The (0001) surface of YPtAs (P-6m2) was studied in r2SCAN, where its surface energy equals 1.4 J/m². Within PBEsol, Ca2GeSiN4 (No. 82) is found to have an energy of formation of -1.1 eV per atom. Within HSE06, AlF3 (No. 2) is found to have a calculated band gap of 8.9 eV. When AlF3 (R-3c) is measured, the band gap is 11.0 eV (approximate value). Within r2SCAN, cubic SrZrO3 is found to have a net moment of 0.0 μB per atom. Within HSE06, Li2TlZn4AlS8 (P-42m) is found to have a calculated band gap with spin-orbit coupling of 2.86 eV. CsNb3O6 (P-62m) was studied in r2SCAN+rVV10, where its density equals 4.97 g/cm³, its energy above competing phases equals 72 meV/atom and its cohesive energy equals 6.45 eV/atom. Be on Al's site in ZnAlAsS (R3m) was studied in the study of a defect (r2SCAN, against HSE06's band edges), where its dopant's formation energy in mid-gap equals 0.48 eV. Within r2SCAN, the (001) facet of YZrGa4 (No. 119) (remark: on the Y side of (001), next to Ga and Y) is found to have a barrier to splitting adsorbed N2 in r2SCAN of 0.65 eV, a transition-state energy for splitting N2 in r2SCAN of -0.25 eV and an energy of N2's fragments side by side in r2SCAN of -2.04 eV. The (111) surface of TiCo2Ni (P4/mmm) (slab: large) was studied in r2SCAN, where its adsorption energy of H by r2SCAN equals -0.85 eV, its adsorption energy of N by r2SCAN equals -1.12 eV and its adsorption energy of H less that of N by r2SCAN equals 0.27 eV. PbBi2V2MoO12 (P-4) was studied in HSE06, where its calculated least direct gap equals 3.16 eV. Within r2SCAN, CsLaCo2Ni2As4 (No. 115) is found to have a net moment of 0.0 μB per atom. CsSi (No. 121) was studied in r2SCAN+rVV10, where its volume equals 41 Å³ per atom. In the lab, CsSi (P-43n) shows a volume of 38.53 Å³/atom (293 K, diffraction). K2BaAu4 (No. 166) was studied in r2SCAN, where its bulk modulus equals 13 GPa. Ti12GeW2O32 (No. 5) was studied in r2SCAN+rVV10, where its energy of formation equals -3.1 eV per atom. Ir3ZnGa2 (No. 164) was studied in revTPSS, where its energy of formation equals -0.4 eV per atom. Bi2Te3 (No. 166) was studied in G0W0 with spin-orbit coupling, where its calculated band gap equals 0.3 eV. As measured, it has a band gap of 0.17 eV (rhombohedral tetradymite). ScCo (No. 221) was studied in r2SCAN, where its largest atomic moment equals 1.18 μB, its magnetisation equals 0.00 T and its size of the spin polarisation at Fermi level equals 0.00 %. Within r2SCAN, interstitial He in anatase-type ZrO2 (I41/amd) is found to have a volume that one added He atom takes up of 1.1 Å³. Within r2SCAN, LaTiClF6 (No. 62) is found to have an energy of formation of -3.8 eV per atom. Within r2SCAN, defect chalcopyrite HgGa2S4 is found to have a density of 4.86 g/cm³, an energy above competing phases of -27 meV/atom and a cohesive energy of 3.22 eV/atom. As measured, HgGa2S4 (I-4) has a density of 5 g/cm³ (defect chalcopyrite). Within r2SCAN, Ni48Si12CAs4 (No. 166) (no spin) is found to have an energy of formation of -0.3 eV per atom. Within r2SCAN, Ba4Th3O10 (Pbca) is found to have an energy of formation of -3.5 eV per atom. Within LDA, NiIrPt (No. 164) is found to have a net moment of 0.0 μB per atom. Within r2SCAN, the (101) facet of ZrCoGe (No. 62) is found to have a work function of 3.5 eV.